Computed values

We ran PET-OMat-S (machine-learned potential) on TaVSi [P-62m] and found that its volume is 15 Å³/atom.
When MnFe5PtNi [Amm2] is calculated with MACE-MPA-0 (machine-learned potential), the volume is 13 Å³/atom.
We ran PET-OMAD-S (machine-learned potential) on pyrite-type cobalt phosphosulfide and found that its volume is 13 Å³/atom.
When SrPtSbAs [P21/m] is calculated with DFT-PBEsol, the volume is 24 Å³/atom.
When BeZn3TeS3 [Amm2] is calculated with DFT (r2SCAN), the volume is 20 Å³/atom.
We ran DFT-PBEsol on Mg2ZrCu [P4/mmm] and found that its volume is 18 Å³/atom.
When PbGe3Te4 [R3m] (under an applied pressure of 2 GPa) is calculated with DFT-PBEsol, the volume is 27 Å³/atom.
When Rb2I3BrF2 [I4mm] is calculated with HISS, the volume is 35 Å³/atom.
We ran DFT (r2SCAN) on Y3NbO7 [Cmcm] and found that its volume is 13 Å³/atom.
When Bi4Sb2Se9 [Cm] is calculated with DFT (LDA), the volume is 27 Å³/atom.
When Sn2SBr2 [R-3m] is calculated with BEEF-vdW, the volume is 33 Å³/atom.
When LiLa2AuO2Te2 [P-4m2] is calculated with DFT (r2SCAN), the volume is 22 Å³/atom.
We ran r2SCAN+rVV10 on Pb2TeSe6 [C2/m] and found that its volume is 28 Å³/atom.
When Fe2PdAl2B2 [Cmmm] (-0.8% biaxial strain parallel to (001)) is calculated with DFT-PBEsol, the volume is 10 Å³/atom.
We ran PET-OMAD-S (machine-learned potential) on Na4Al3Ge [Pmm2] and found that its volume is 22 Å³/atom.
When W2ZnC [R-3m] is calculated with SevenNet-0 (machine-learned potential) (remark: doubtful: it relaxed to a cell whose proportions differ from the given one's by over 8%), the volume is 13 Å³/atom.
When RaMgAsH [P3m1] is calculated with PET-MAD-S 1.6 (machine-learned potential), the volume is 25 Å³/atom.
We ran DFT (r2SCAN) on Zr2TiCo3Cu6 [Cmcm] and found that its volume is 13 Å³/atom.
When HfPt8 [I4/mmm] is calculated with MACE-MPA-0 (machine-learned potential), the volume is 16 Å³/atom.
When Ir6CoSi7 [P4/mmm] is calculated with DFT (r2SCAN), the volume is 13 Å³/atom.
We ran PET-MAD-S 1.6 (machine-learned potential) on Mg4HgS5 [R-3m] and found that its volume is 18 Å³/atom.
We ran DFT-PBEsol on Ti5B6 [Cmmm] and found that its volume is 10 Å³/atom.
We ran rev-vdW-DF2 on NbW3Se6Te2 [P3m1] and found that its volume is 22 Å³/atom.
We ran DFT-PBEsol on Zr5Te4 [I4/m] (+2% uniaxial strain along [100]) and found that its volume is 25 Å³/atom. Experimentally, unstrained Zr5Te4 (I4/m) has a volume of 24.74 Å³/atom (293 K, diffraction).